Computed values

| crystal | space group | system | expt. | theory | remark | result |
|---|---|---|---|---|---|---|
| (100)-oriented FrTe2V surface | C2/c, #15 | slab thickness = 11.3 Å | - | HSE06 | - | mean density of states in a window of roughly ±0.2 eV centred on EF 0.189 states/eV per atom; electron spin polarization in an energy window around EF 99.99 %; largest on-site spin moment 2.220 μB |
| Ge2N2O | Cm, #8 | Se-on-Ge substitution, substitution level 1/12 | - | HSE06 | - | substitution energy 5.1 eV |
| Pd8AgZn2 | C2/m | neutral Ag-on-Pd antisite (site 1 of 4), 33-atom cell, from the pure elements | - | r2SCAN+SOC | doubtful: it includes the strain energy of another functional's geometry | E_form 0.1 eV |
| LaYSc2O6 | Pmn21 | - | - | HISS+SOC | - | electron band mass 2.07 m_0 |
| MgCu2SiSe4 | Pmn21 | Cl substituting for Se (site 1 of 3), 1 in 16 | - | r2SCAN+rVV10 | - | total magnetic moment per cell 1 μB; largest on-site spin moment 0.281 μB |
| InSiTe3 | P-31m, #162 | Cu-on-In substitution, substitution level 1/6 | - | MACE-MPA-0 (machine-learned potential) | doubtful: it includes the strain energy of another functional's geometry | substitution energy 1.4 eV |
| Ag2InLa5 | I4/mcm, #140 | - | - | r2SCAN | - | mean density of states in a window of roughly ±0.4 eV centred on EF 1.217 states/eV per atom |
| Hf3ZrPd4Cu4In4 | P-43m | - | - | r2SCAN | - | theoretical band gap 0.0 eV |
| (11-20)-oriented CoLa2Si surface | R3m, #160 | slab thickness = 8.1 Å | - | SevenNet-l3i5 (machine-learned potential) | - | surface energy γ 0.9 J m⁻² |
| Sc4Ga2O | - | (100) film, about 8 Å thick (on the ordered crystal's own axes), with Lu for the outermost Sc | - | HISS | - | work function Φ 3.2 eV |
| AgPdSn2 | - | (11-20) thin film, slab thickness of about 10 Å | - | HSE06 | - | work function Φ 4.5 eV |
| ordered Cd0.8Zn0.2S0.8Te0.2 | Imm2, #44 | - | - | r2SCAN+rVV10 | - | cell volume per atom 25 Å³/atom |
| L12 FePd3 | - | - | ordered moment 2.73 μB (ordered AuCu3 type, for Fe) | r2SCAN | - | mean density of states in a window of roughly ±0.4 eV centred on EF 0.699 states/eV per atom; electron spin polarization in an energy window around EF -46.40 %; largest on-site spin moment 3.579 μB |
| BaBiF2Sr | I4mm, #107 | - | - | LDA | - | lowest Γ-point phonon frequency excluding acoustic modes (imaginary reported as negative) 68.98 cm-1 |
| O4Sn3Zn | Amm2, #38 | nanosheet, number of layers: 1 | - | HISS | - | theoretical direct gap Eg,dir 3.767 eV; harmonic mean of the directional hole effective masses 5.303 m_0 |
| (111)-oriented Ga2NSc6 surface | Fm-3m, #225 | slab thickness = 20.1 Å | - | r2SCAN | - | mean density of states in a window of roughly ±0.2 eV centred on EF 0.945 states/eV per atom |